[PBEsol] Sr2BiTaO6 (C2/m): ⟨ε_∞⟩ = 5.521, n_avg (long-wavelength limit, mean over directions) = 2.350
[PET-OMat-S+D3(BJ) (machine-learned potential)] GaPSSe3 (No. 1) (remark: without LO-TO splitting): ω_max(Γ) = 494 cm⁻¹
[PET-OMAD-S (machine-learned potential)] Nb (niobium) (No. 229): V/N = 17.5 Å3/atom; vs measured: volume = 17.98 Å³/atom (diffraction)
[DD-r2SCANH] SrHfO3 (strontium hafnate) (No. 63), -1.5% (010) biaxial strain: computed direct gap E_g,dir = 6.846 eV; vs measured: SrHfO3 (Pnma): band gap = 6.1 eV (film, spectroscopic ellipsometry)
[PBEsol+DMFT] V2MnIr3 (No. 123): maximum long-time d-shell magnetic moment in the paramagnetic phase = 3.422 μB, maximum instantaneous local moment of a d shell = 3.612 μB
[r2SCAN+D3(BJ)] HgB2C8N8 (No. 164), -1.5% (0001) biaxial strain: V/N = 16.1 Å3/atom
[MACE-MPA-0 (machine-learned potential)] LaNiAl (No. 12): V/N = 21.1 Å3/atom
[PET-OMat-S+D3(BJ) (machine-learned potential)] Mg2Cd3S3Te2 (No. 160), uniaxial [11-20] strain of -0.8%: strain-induced change in total energy = 0.243 meV/atom, σ (uniaxial, tension positive) = -0.342 GPa